{"compound": "Bi2HgO4", "space_group": "P-1", "method": "HSE06", "calculated least direct gap [eV]": 3.43}
{"compound": "Bi4O7", "space_group": "P-1, No. 2", "method": "r2SCAN+D4", "calculated least direct gap [eV]": 1.64, "experiment": "band gap 1.82 eV (powder, UV-vis diffuse reflectance)"}
{"compound": "Y2Ge2O7 (yttrium pyrogermanate)", "space_group": "C2/m, No. 12", "method": "HSE06", "calculated least direct gap [eV]": 5.94, "density [g/cm³]": 4.66, "energy above competing phases [meV/atom]": -41}
{"compound": "AgScHfO4", "space_group": "Pmc21, No. 26", "method": "r²SCAN", "calculated least direct gap [eV]": 2.89}
{"compound": "CaSiO3 (calcium metasilicate)", "space_group": "C2/c, No. 15", "method": "HSE06", "calculated least direct gap [eV]": 6.59}
{"compound": "NaAgSc6I12", "space_group": "R-3", "method": "HSE06", "calculated least direct gap [eV]": 0.91}
{"compound": "Rb2BaO2", "space_group": "P-3m1", "method": "HSE06", "calculated least direct gap [eV]": 2.83}
{"compound": "La3YO5Te", "space_group": "P3m1", "method": "HSE06", "calculated least direct gap [eV]": 1.92, "calculated band gap with spin-orbit coupling [eV]": 1.57}
{"compound": "NaSr4GaAs2Te3", "space_group": "Cccm, No. 66", "method": "HSE06", "calculated least direct gap [eV]": 1.76, "calculated band gap with spin-orbit coupling [eV]": 1.67}
{"compound": "KC3ON4H", "space_group": "C2/c, No. 15", "method": "PBE0", "calculated least direct gap [eV]": 4.71, "density [g/cm³]": 1.96, "energy above competing phases [meV/atom]": 46}
{"compound": "LiSr3AlSb2Se2", "space_group": "P21/c, No. 14", "method": "r²SCAN", "calculated least direct gap [eV]": 1.35}
{"compound": "ZnMoTeO6", "space_group": "P21212, No. 18", "method": "HSE06", "calculated least direct gap [eV]": 4.25}
{"compound": "Sc2Ge3Br12", "space_group": "P-31m", "method": "HSE06", "calculated least direct gap [eV]": 3.22, "calculated band gap with spin-orbit coupling [eV]": 3.12}
{"compound": "YInO3 (yttrium indium oxide)", "space_group": "Pnma, No. 62", "method": "HSE06", "calculated least direct gap [eV]": 4.30, "calculated band gap with spin-orbit coupling [eV]": 4.30, "density [g/cm³]": 6.49, "energy above competing phases [meV/atom]": 57, "experiment": "YInO3 (P63cm): band gap 3.8 eV (powder, diffuse reflectance edge)"}
{"compound": "Co2HfSi", "space_group": "Cmcm, No. 63", "method": "r²SCAN", "calculated least direct gap [eV]": 0.40}
{"compound": "CoMoTeO6", "space_group": "P21212, No. 18", "method": "r2SCAN+U+rVV10", "calculated least direct gap [eV]": 3.00}